Computed values

Compound  Symmetry  System  Functional  Remark  Result  observed
rhombohedral rubidium hydrogen sulfide  R3m, rhombohedral  -  DFT (PBEsol)  -  computed band gap 3.0 eV  -
cubic plutonium antimonide  Fm-3m, cubic  -  optB86b-vdW  -  net magnetic moment 2.5 μB per atom  saturation moment per atom = 0.34 μB (single crystal, 5 K, SQUID magnetization)
4H hexagonal elemental silver  -  substitutional Cu (site 2 of 2), 1 in 36  hybrid DFT (HSE06)  -  density of states within about 0.4 eV of the Fermi level 0.239 states/eV per atom  -
trigonal BaO6RuV (11-20) surface  P312, trigonal  10.2 Å film  r2SCAN+D3(BJ)-ATM  not the ground state; doubtful: it includes the strain energy of another functional's geometry  surface energy 0.5 J/m²  -
Cd2Zn3S3Se2  Imm2  -  PET-OMAD-S+D3(BJ) (machine-learned potential)  -  lowest optical phonon at the zone centre (negative if imaginary) 40.05 cm⁻¹  -
tetragonal Al2Mg6Sr  P4/mmm, tetragonal  -  MS0  -  density of states within about 0.4 eV of the Fermi level 0.383 states/eV per atom  -
tetragonal Au3Ga4La2Mg  P-4m2, tetragonal  neutral interstitial C atom, 30-atom cell, from the pure elements  r2SCAN+SOC  doubtful: it includes the strain energy of another functional's geometry  formation energy 1.8 eV  -
GaMoO4F  P4/nmm  -  DFT (r2SCAN)  -  hole mass (harmonic mean over directions) 2.313 m_e  -
orthorhombic Fe4P10Se2Y  Imm2, orthorhombic  close pair  DFT (r2SCAN)  -  interaction energy of the pair (negative for attraction) 0.896 eV  -
tetragonal CoCu2Pt (100) surface  I4/mmm, tetragonal  3.6 Å film  PBEsol+SOC  doubtful: it includes the strain energy of another functional's geometry  surface energy 2.1 J/m²  -
zinc-blende beryllium sulphide  F-43m, cubic  Mn on the Be site, 1 in 27  PBEsol+SOC  -  net spin moment of the cell 5 μB; largest spin moment on one atom 4.083 μB; largest orbital moment on one atom, in size 0.004 μB  -
orthorhombic CoGeIr2Ni3Si5  Pmm2, orthorhombic  -  DFT (PBEsol)  -  reflectance at 589 nm 47.58 %; refractive index at 589 nm 3.720; extinction coefficient at 589 nm 2.471; refractive index at 193 nm 2.158; extinction coefficient at 193 nm 2.609  -